- trigonal Hg2SeTe in P3m1, #156: PBEsol compression modulus 45 GPa
- tetragonal Ti2CN in P4/mmm, #123: PBE compression modulus 265 GPa
- monoclinic FeMn2Ni in P2/m, #10: PET-OMat-S (machine-learned potential) compression modulus 105 GPa
- 2H-gallium arsenide: PBEsol compression modulus 69 GPa [measured: GaAs (F-43m): bulk modulus 74.7 GPa]
- cubic carbon in Fd-3m, #227: PBEsol compression modulus 451 GPa [measured: bulk modulus 441.8 GPa (diamond, single crystal, ultrasonic measurement)]
- trigonal Ga3AlN3P in P3m1, #156: PET-MAD-S 1.6 (machine-learned potential) compression modulus 151 GPa
- trigonal InGa5As6 in P3m1, #156: PET-OMAD-S (machine-learned potential) compression modulus 61 GPa
- tetragonal CuZn2ScSe4 in I-42m, #121: LDA compression modulus 71 GPa